InCl2 (space group Pnna) / G₀W₀@r2SCAN / fast impact-ionisation onset E_onset (electrons, G0W0): 9 eV / theoretical G0W0 band gap used for the impact ionization rates: 5.76 eV / hole energy at the onset of rapid impact ionization from G₀W₀: 13.0 eV / electron lifetime τ(Ec + 15 eV) from G_0W_0: 1.14 fs
HfZr2N (space group Cmc2_1, No. 36) / r²SCAN / calculated density: 8.69 g/cm^3 / energy above the convex hull of competing phases: 16 meV atom⁻¹ / cohesive energy per atom: 6.66 eV/atom / DOS at the Fermi level: 0.61 per eV per atom
Hg3BeS4 (space group I-42m, No. 121), (102) slab / r2SCAN+rVV10 / surface formation energy: 0.43 J/m^2
dihafnium silicide (space group I4/mcm, No. 140) / PBEsol / magnetic moment: 0.00 μB per atom
ErZn2 (space group Imma, No. 74) / linear response in r2SCAN / λep: 0.43
V6AlGe (space group Pm-3, No. 200) / r²SCAN / B0: 184 GPa
pyrochlore Mn2In2O7 / r²SCAN / magnetic moment: 0.55 μB per atom
KGdS4 (space group P4/nbm, No. 125), (112) slab / r²SCAN / surface formation energy: 0.45 J/m^2
Li2ZnSi (space group P63/mmc) / r²SCAN / lowest principal resistivity ρ_min at 300 K (phonon scattering only): 14.74 μΩ·cm
spinel cadmium indium sulfide, (310) slab / r²SCAN / surface formation energy: 0.54 J/m^2
Sr2Pt3ZnSi4 (space group P-4m2, No. 115) / r2SCAN+rVV10 / shear modulus G: 52 GPa / Young's modulus: 136 GPa
magnesium cyanamide (space group R-3m, No. 166) / r2SCAN, from the elastic constants / polycrystalline longitudinal sound velocity: 7.74 km/s / vt (polycrystal): 3.55 km/s / elastic Debye temperature: 453 K
Ga2SiO5 (space group Pnnm, No. 58) / r2SCAN, quasi-harmonic to first order / r2SCAN-calculated average linear thermal expansivity at T = 300 K: 8.0 10⁻⁶/K / average linear thermal expansion coefficient from 300 to 1000 K calculated with r2SCAN: 9.4 10⁻⁶/K / mode-averaged Grüneisen parameter at 300 K calculated with the r²SCAN functional: 1.35 / r2SCAN thermal pressure coefficient at 300 K: 3.24 MPa/K / coefficient of thermal expansion αa in the a direction at 300 K calculated with r2SCAN: 16.2 10⁻⁶/K / axial thermal expansivity along b at T = 300 K from r²SCAN: 9.4 10⁻⁶/K
Ho2MgGeO6 (space group P2_1/c, No. 14), (11-3) slab / r²SCAN / surface formation energy: 1.51 J/m^2
orthorhombic palladium disulfide (space group Pbca, No. 61), start: HSE06 / GW (G₀W₀@HSE06) / theoretical band gap: 1.13 eV; vs measured: band gap 0.7 eV
melilite-type Sr2MnSi2O7 / r2SCAN+U / magnetic moment: 0.00 μB per atom